First-principles data

Task: estimate the HSE06@PBE result for the barium tantalum oxide Ba₂Ta₂O₇ (space group Fd3̄m, No. 227).
Answer: calculated bandgap energy 2.67 eV

Task: estimate the GGA-PBEsol result for intermetallic CaLu₂ZrCu₄ (space group R3̄m, No. 166).
Answer: calculated bandgap energy 0.00 eV

Task: estimate the GGA-PBE result for intermetallic Fe₂PtPdNi₈ (space group Pm, No. 6) (uniaxial strain ε = -1.5% along [001]).
Answer: calculated bandgap energy 0.00 eV

Task: estimate the GGA-PBE result for FeNiSi2 (space group P21) (+2% uniaxial strain along [100]).
Answer: calculated bandgap energy 0.00 eV

Q: What does PBE0 give for the cesium sodium cobalt fluoride Cs₂NaCoF₆ (space group R3̄m, No. 166)?
A: The calculated bandgap energy is 4.67 eV.

Q: What does r2SCAN+rVV10 give for Al₂B₂N₃Sb (space group P6̄m2, No. 187)?
A: The calculated bandgap energy is 0.00 eV.

Q: What does HSE06 give for tin diselenide (space group I4̄2d, No. 122)?
A: The calculated bandgap energy is 1.93 eV.
When SnSe2 (P-3m1) is measured, the band gap is 1.2 eV (300 K, optical absorption).

Task: estimate the GW (G0W0 from PBE) result for BeZnO2 (space group P3m1).
Answer: calculated bandgap energy 4.05 eV

Q: What does rev-vdW-DF2 give for Re2STe3 (space group P3m1)?
A: The calculated bandgap energy is 0.00 eV.

Q: What does HSEsol give for LuCuF₂Cl₂ (space group P4mm, No. 99)?
A: The calculated bandgap energy is 2.42 eV.

Q: What does GGA-PBE give for the hafnium tungsten niobium silicide HfWNb₂Si₄ (space group Pmmm, No. 47) (at p = 20 GPa)?
A: The calculated bandgap energy is 0.00 eV.

Q: What does LAK give for Zn₄SnSeTe₄ (space group P4mm, No. 99)?
A: The calculated bandgap energy is 0.00 eV.

Q: What does HSE06 give for HfSnS2Se2 (space group P3m1)?
A: The calculated bandgap energy is 1.39 eV.

Task: estimate the GLLB-SC result for zinc-blende GaP (space group F-43m) (-2% biaxial strain in the (110) plane).
Answer: calculated bandgap energy 1.99 eV
Experimentally, GaP (F-43m) has a band gap of 2.24 eV (p-type).

Q: What does HSE06+D3(BJ) give for cubic perovskite CsHgF₃?
A: The calculated bandgap energy is 2.46 eV.

Task: estimate the HSE06@PBE result for barium hydride bromide (space group P4/nmm, No. 129) (in the BaFBr lattice).
Answer: calculated bandgap energy 4.25 eV

Task: estimate the r2SCAN+rVV10 result for the tin germanide Sn₅Ge₇ (space group C2, No. 5) (remark: doubtful: the gap is so narrow that the bands may be crossed or inverted).
Answer: calculated bandgap energy 0.10 eV

Q: What does GW (G0W0 from PBE) give for the potassium lithium telluride KLiTe (space group P4/nmm, No. 129) ((001) biaxial strain, ε = +1.5%)?
A: The calculated bandgap energy is 3.91 eV.

Q: What does MS2 give for MnAl (space group Pm-3m)?
A: The calculated bandgap energy is 0.00 eV.

Q: What does r²SCAN give for intermetallic TiNbCuAl₅ (space group P4/mmm, No. 123) (+2% biaxial strain parallel to (001), zero out-of-plane strain)?
A: The calculated bandgap energy is 0.00 eV.

Q: What does GGA-PBEsol give for the titanium iridium nickel silicide Ti₂IrNiSi₂ (space group Pmn2₁, No. 31) ((100) biaxial strain, ε = +3%)?
A: The calculated bandgap energy is 0.00 eV.

Task: estimate the GGA-PBEsol result for Li3AuH4O4 (space group Cm).
Answer: calculated bandgap energy 2.04 eV

Task: estimate the GGA-PBEsol result for perovskite-type RbNbO3 (space group Amm2).
Answer: calculated bandgap energy 2.14 eV

Task: estimate the HSEsol result for InGaN2 (space group P-4m2).
Answer: calculated bandgap energy 1.37 eV
As measured, In0.5Ga0.5N (alloy, wurtzite, P63mc) has a band gap of 1.75 eV (film, 295 K, optical absorption).

Q: What does HSE06 give for Mg2ZnO3 (space group P3m1) (P3m1 order with 17% unlike pairs)?
A: The calculated bandgap energy is 3.51 eV.

Q: What does GGA-PBE give for the lanthanum nickel germanide LaNi₂Ge₂ (space group I4/mmm, No. 139) (uniaxial strain ε = -0.5% along [001])?
A: The calculated bandgap energy is 0.00 eV.
Experimentally, unstrained LaNi2Ge2 (I4/mmm) has a band gap of 0 eV (a metal, no gap).

Task: estimate the HSEsol result for the strontium tin fluoride SrSnF₄ (space group P2₁, No. 4).
Answer: calculated bandgap energy 4.70 eV

Task: estimate the r²SCAN result for a two-dimensional crystal of tin zinc oxide Sn₂ZnO₃ (biaxial strain ε_∥ = +4%) (remark: doubtful: it relaxed to a cell whose proportions differ from the given one's by over 8%).
Answer: calculated bandgap energy 2.51 eV

Task: estimate the LDA result for Zn₂SnGeN₄ (space group Pc, No. 7) (uniaxial strain ε = -1% along [100]).
Answer: calculated bandgap energy 1.10 eV

Q: What does r2SCAN+rVV10 give for the hafnium niobium oxide Hf₃NbO₈ (space group Pm3̄m, No. 221)?
A: The calculated bandgap energy is 0.00 eV.

Task: estimate the GGA-PBEsol result for rock-salt KCl (space group Fm-3m).
Answer: calculated bandgap energy 5.09 eV
In experiments on it, the band gap is 8.7 eV (rock salt, mostly low-temperature values).

Q: What does LDA give for tetragonal bismuth oxybromide?
A: The calculated bandgap energy is 1.95 eV.
Experiment gives BiOBr (P4/nmm) a band gap of 2.87 eV.